First-principles data

Calculations on a sheet of PbS with HSE06@PBE yield an ionization potential of 4.68 eV.
With PBEsol, we obtain for InAg4Mg3 (R-3m, #166) ((0001) biaxial strain, ε = +0.5%) a density of states within about 0.2 eV of the Fermi level of 0.251 states/eV per atom, an energy relative to the unstrained cell of 0.472 meV/atom and a mean in-plane stress, positive in tension of 0.853 GPa.
Measurements on S (orthorhombic S8, Fddd) find a highest zone-centre phonon of 470 cm⁻¹ (powder, Raman). With PET-OMat-S (machine-learned potential), we obtain for S (sulfur) (P3_221, #154) (remark: without LO-TO splitting) a top optical phonon of 487 cm⁻¹.
With LDA, we obtain for Ga2PAs (P-4m2) a hole mass (harmonic mean over directions) of 0.141 m_e.
Calculations on WCrN2 (R-3m, #166) with PBEsol (remark: not the ground state) yield a net moment of 0.67 μB per atom.
With rSCAN, we obtain for CuGaO2 (copper gallium oxide) (P3m1, #156) a density of states within about 0.2 eV of the Fermi level of 0.334 states/eV per atom, a mean Fermi velocity of 1.713 10⁵ m/s, a spin polarisation near the Fermi level of -57.08 % and a largest spin moment on one atom of 0.180 μB.
With PBEsol, we obtain for Hf2ZrPb3O9 (P4/mmm, #123) a calculated smallest direct gap of 2.343 eV.
Calculations on MoN (molybdenum mononitride) (P-6m2, #187) (using the NbN cell parameters) with rSCAN yield a density of states within about 0.2 eV of the Fermi level of 0.609 states/eV per atom and a mean Fermi velocity of 5.670 10⁵ m/s.
As measured, unstrained SnS (orthorhombic (GeS-type, Pnma)) has a band gap of 1.16 eV (single crystal, 20 K, x-polarised optical absorption). With PBEsol, we obtain for SnS (tin monosulfide) (Pnma, #62) (under uniaxial strain of +1% in the [001] direction) (remark: doubtful: the k-points may have missed a band edge, or a crossing of bands) a calculated band gap of 0.65 eV.
Calculations on ordered Zr0.5Ti0.5S2 (P-3m1, #164) with SevenNet-0+D3(BJ) (machine-learned potential) yield a volume of 19.9 Å³ per atom.
With PBEsol, we obtain for MgCdTe2 (P3m1) (-1.5% biaxial strain in the (0001) plane) a lowest optical phonon at the zone centre (negative if imaginary) of 30.76 cm⁻¹ and a mean electronic relative permittivity of 6.910.
Calculations on TaTiSi4 (F222, #22) with SCAN (remark: doubtful: it includes the strain energy of another functional's geometry) yield an energy of formation of -0.47 eV per atom.
With LDA, we obtain for WTaSe3Te (P3m1, #156) a density of states within about 0.2 eV of the Fermi level of 0.580 states/eV per atom.
In experiments on NiO (bunsenite, Fm-3m), the density is 6.67 g/cm³. With PBEsol, we obtain for NiO (nickel oxide) (P4_2/mmc, #131) a density of 6.475 g/cm³, a mean distance to the nearest neighbour of 1.862 Å, a lattice constant a of 2.782 Å, a lattice constant c of 4.952 Å and a mean distance from the Ni site to its 4 nearest neighbours of 1.862 Å.
Calculations on Mo2ZrHfN4 (Cm, #8) with PBEsol yield a density of 10.14 g/cm³, a mean distance to the nearest neighbour of 2.169 Å, a lattice constant a of 5.957 Å, a lattice constant b of 11.04 Å, a lattice constant c of 5.952 Å and a β of the conventional cell of 120.0 °.
Calculations on PdNi2 (C2/c) (-0.8% biaxial strain in the (010) plane) with PW91 yield a density of states within about 0.2 eV of the Fermi level of 1.609 states/eV per atom, a spin polarisation near the Fermi level of -78.29 % and a largest spin moment on one atom of 0.700 μB.
With HSE06@PBE, we obtain for Ga3In2P3As2 (Cm, #8) a calculated band gap of 1.15 eV.
With PBEsol, we obtain for YB6 (yttrium hexaboride) (Pm-3m, #221) (using the LaB6 cell parameters) (remark: without LO-TO splitting) a top optical phonon of 1292 cm⁻¹.
Calculations on AlBNP (Pmm2, #25) with r2SCAN+rVV10 yield a density of states within about 0.2 eV of the Fermi level of 0.136 states/eV per atom.
With r2SCAN, we obtain for beta-LiAl (Fd-3m) a volume of 15.8 Å³ per atom.
With vdW-DF, we obtain for HgMg2S2Se (P3m1, #156) a lowest optical phonon at the zone centre (negative if imaginary) of 28.50 cm⁻¹.
Calculations on GaAl2BN4 (P3m1) with rev-vdW-DF2 yield a mean electron mass of 0.33 electron masses.
Calculations on NbTaY2O8 (P2, #3) (12 GPa) with PBE (remark: doubtful: the k-points may have missed a band edge, or a crossing of bands) yield a mean electron mass of 3.22 electron masses.
Calculations on SiC (silicon carbide) (P-6m2, #187) (optimized from the WC prototype) with PET-OMat-S (machine-learned potential) (remark: doubtful: it includes the strain energy of another functional's geometry) yield an energy relative to the P-6m2 structure of 823.3 meV/atom.